Simulation summary

With r2SCAN+rVV10, we obtain for CaEuSi2P4 (space group I-4) a maximum magnetic moment on an individual atom of 6.81 Bohr magnetons, a saturation magnetisation μ_0M_s of 0.47 T and an energy gain of the FM state over the most stable alternative spin configuration of 1 meV per magnetic atom.

Experimentally, Rb3YF6 (I4/mmm) has a volume of 20.16 Å³/atom (diffraction). With r2SCAN meta-GGA, we obtain for trigonal Rb3YF6 (space group P-31c, No. 163) an atomic volume of 24 Å³/atom.